| crystal | symmetry | experimental value | method | result |
|---|---|---|---|---|
| BaSrNiAsO6 | P4/nmm | - | DFT-PBEsol | D_calc 6.538 g cm⁻³; avg. NN distance rNN 2.055 Å; a 5.472 Å; length of lattice vector c 7.712 Å |
| GeC2O6 | C222 | - | DFT-PBE | D_calc 3.310 g cm⁻³; avg. NN distance rNN 1.430 Å; a 4.486 Å; unit cell dimension b 8.318 Å; length of lattice vector c 5.180 Å; average distance from the C site to its 4 nearest neighbors 1.401 Å |
| cubic trisodium bismuthide | - | Na3Bi (P63/mmc): density = 3.7 g/cm³ (X-ray density) | DFT-PBEsol | D_calc 4.216 g cm⁻³; avg. NN distance rNN 3.288 Å; a 7.594 Å; average distance from the Bi site to its 8 nearest neighbors 3.288 Å |
| cubic ordered LiBr₀.₇₅Cl₀.₂₅ | Pm3̄m | - | DFT-PBE | D_calc 3.140 g cm⁻³; avg. NN distance rNN 2.716 Å; a 5.431 Å; average distance from the Li site to its 6 nearest neighbors 2.716 Å |
| tetragonal TlLi₃H₈N₄ | I4̄ | - | DFT-PBEsol | D_calc 2.915 g cm⁻³; avg. NN distance rNN 1.337 Å; a 5.019 Å; length of lattice vector c 13.09 Å; average distance from the Tl site to its 14 nearest neighbors 2.930 Å |
| orthorhombic MgCdS₂O₈ | Amm2 | - | DFT-PBEsol | D_calc 3.849 g cm⁻³; avg. NN distance rNN 1.588 Å; a 6.546 Å; unit cell dimension b 6.545 Å; length of lattice vector c 6.622 Å; average distance from the Mg site to its 8 nearest neighbors 2.364 Å |
| cristobalite-type aluminium orthophosphate | I4̄ | AlPO4 (berlinite, P3121): density = 2.64 g/cm³ | DFT-PBE | D_calc 2.093 g cm⁻³; avg. NN distance rNN 1.573 Å; a 5.094 Å; length of lattice vector c 7.457 Å; average distance from the Al site to its 4 nearest neighbors 1.751 Å |
| CuPt-ordered Ga₀.₅Al₀.₅As | - | - | DFT-PBEsol | D_calc 4.495 g cm⁻³; avg. NN distance rNN 2.454 Å; a 4.009 Å; length of lattice vector c 19.63 Å; average distance from the As site to its 4 nearest neighbors 2.455 Å |
| monoclinic ordered PtGe₀.₅Si₀.₅ | P2₁/m | - | DFT-PBEsol | D_calc 13.10 g cm⁻³; avg. NN distance rNN 2.440 Å; a 5.654 Å; unit cell dimension b 3.654 Å; length of lattice vector c 6.023 Å; ∠(a, c) of the conventional cell 90.30 deg |
| antifluorite Li2S | Fm-3m | density = 1.64 g/cm³ (cubic, 298 K), a = 5.723 Å (diffraction) | DFT-PBE | D_calc 1.647 g cm⁻³; avg. NN distance rNN 2.469 Å; a 5.701 Å; average distance from the Li site to its 4 nearest neighbors 2.469 Å |
| rhombohedral GaSbTe₃ | R3m | - | PBE+D3(BJ) | D_calc 6.673 g cm⁻³; avg. NN distance rNN 2.901 Å; a 4.125 Å; length of lattice vector c 29.10 Å; average distance from the Ga site to its 6 nearest neighbors 2.884 Å |
| orthorhombic HfScB₂ | Pmc2₁ | - | DFT-PBEsol | D_calc 7.955 g cm⁻³; avg. NN distance rNN 2.161 Å; a 3.191 Å; unit cell dimension b 4.908 Å; length of lattice vector c 6.532 Å; average distance from the Sc site to its 6 nearest neighbors 2.518 Å |
| trigonal Mg₃Hg₃S₅Se | P3m1 | - | DFT-r2SCAN | D_calc 5.080 g cm⁻³; avg. NN distance rNN 2.503 Å; a 4.127 Å; length of lattice vector c 20.25 Å; average distance from the Hg site to its 4 nearest neighbors 2.574 Å |
| TiNbCN | R3m | - | DFT-PBE | D_calc 6.599 g cm⁻³; avg. NN distance rNN 2.165 Å; a 3.088 Å; length of lattice vector c 15.25 Å; average distance from the Ti site to its 6 nearest neighbors 2.166 Å |
| 1T-palladium disulfide | - | PdS2 (Pbca): density = 4.75 g/cm³ | rev-vdW-DF2 | D_calc 5.508 g cm⁻³; avg. NN distance rNN 2.409 Å; a 3.587 Å; length of lattice vector c 4.613 Å; average distance from the S site to its 3 nearest neighbors 2.409 Å |
| Ga3PAsSb | Cm | - | DFT-PBE | D_calc 4.909 g cm⁻³; avg. NN distance rNN 2.468 Å; a 13.62 Å; unit cell dimension b 4.121 Å; length of lattice vector c 11.63 Å; ∠(a, c) of the conventional cell 115.1 deg |
| trigonal ordered HfS₁.₅Se₀.₅ | P3m1 | - | rVV10 | D_calc 6.278 g cm⁻³; avg. NN distance rNN 2.591 Å; a 3.698 Å; length of lattice vector c 11.88 Å; average distance from the Hf site to its 6 nearest neighbors 2.603 Å |
| rhombohedral CaB₂CrO₆ | R3̄ | - | DFT-PBE | D_calc 3.344 g cm⁻³; avg. NN distance rNN 1.542 Å; a 4.800 Å; length of lattice vector c 15.66 Å; average distance from the Cr site to its 6 nearest neighbors 1.933 Å |
| cubic Si₃P₄ | Fd3̄m | - | DFT-r2SCAN | D_calc 2.893 g cm⁻³; avg. NN distance rNN 2.317 Å; a 9.850 Å; average distance from the P site to its 4 nearest neighbors 2.353 Å |
| rhombohedral ScInO₃ | R3c | - | DFT-PBE | D_calc 5.464 g cm⁻³; avg. NN distance rNN 2.095 Å; a 5.467 Å; length of lattice vector c 14.64 Å; average distance from the In site to its 6 nearest neighbors 2.226 Å |
| tetragonal CaBSiN | P4/nmm | - | DFT-PBEsol | D_calc 3.094 g cm⁻³; avg. NN distance rNN 1.849 Å; a 3.561 Å; length of lattice vector c 7.872 Å; average distance from the Si site to its 8 nearest neighbors 2.373 Å |
| tetragonal CaSrPb₂O₆ | P4/mmm | - | DFT-PBEsol | D_calc 7.077 g cm⁻³; avg. NN distance rNN 2.280 Å; a 5.960 Å; length of lattice vector c 4.215 Å; average distance from the Pb site to its 6 nearest neighbors 2.107 Å |
| hexagonal Zr₃Al₃C₅ | P6₃/mmc | density = 5.02 g/cm³ (ceramic), a = 3.347, c = 27.642 Å (powder, X-ray diffraction) | DFT-r2SCAN | D_calc 5.132 g cm⁻³; avg. NN distance rNN 2.144 Å; a 3.348 Å; length of lattice vector c 27.64 Å; average distance from the Zr site to its 6 nearest neighbors 2.392 Å |
| ZnGeN2 | P3m1 | - | DFT-PBEsol | D_calc 5.967 g cm⁻³; avg. NN distance rNN 1.881 Å |